First-principles data

compound	space group	functional	remark	ΔE_f [eV atom⁻¹]	experiment
HgSnGaF6	P3	HSE06	doubtful: it includes the strain energy of another functional's geometry	-2.07	-
PtSn2NbTe8	P2/m	HSE06+D3(BJ)	-	-0.24	-
PbSiCSn	R3m	MS2	doubtful: it includes the strain energy of another functional's geometry	0.69	-
Pb2RbCsCl6	Pmn21	rMS-RPBEl	doubtful: it relaxed to a cell whose proportions differ from the given one's by over 8%	-1.45	-
Ag3Cu2	Immm	HSE06	-	0.07	-
ZnHgSTe	I212121	vdW-DF3-opt2	-	-0.36	-
Al6P5As	P3m1	PET-OMAD-S+D3(BJ) (machine-learned potential)	-	-0.48	-
Cd8Se5Te3	P3m1	PBEsol	-	-0.48	-
CaAgSbO4	I-4	HSE06	doubtful: it relaxed to a cell whose proportions differ from the given one's by over 8%	-1.47	-
InSc4N2S	P-6m2	PET-MAD-S 1.6 (machine-learned potential)	-	-1.76	-
SnPt6Mg	P4/mmm	MS2	-	-0.53	-
NbB4	P63/mmc	SCAN	doubtful: it includes the strain energy of another functional's geometry	-0.20	-
CsTlIn2I4	P2/m	PBEsol	-	-0.86	-
Pd2V2Hf	Cmcm	BLYP	doubtful: it includes the strain energy of another functional's geometry	-0.26	-
Hg3MgS2SeTe	Cm	MACE-MPA-0 (machine-learned potential)	-	-0.41	-
Rh4LaMg	F-43m	TM	-	-0.38	-
Mo2ZrTi2	R-3m	HSE06	doubtful: it includes the strain energy of another functional's geometry	-0.04	-
aluminum niobate	I41md	PBEsol	-	-2.89	-
Au2WNb	Pmmm	AM05	-	0.14	-
Ag5Hf	P-62m	r²SCAN+SOC	-	0.05	-
InMn2C2	Cmmm	HSE06	not the ground state; doubtful	0.53	-
CsCdSb	P4/nmm	HSE06	-	-0.48	-
M-type yttrium tantalate	-	MS0	-	-3.47	formation enthalpy = -2067 kJ/mol (powder, 298 K, oxide melt solution calorimetry)
Ga2SrBa2	P-3m1	r²SCAN+D4	-	-0.29	-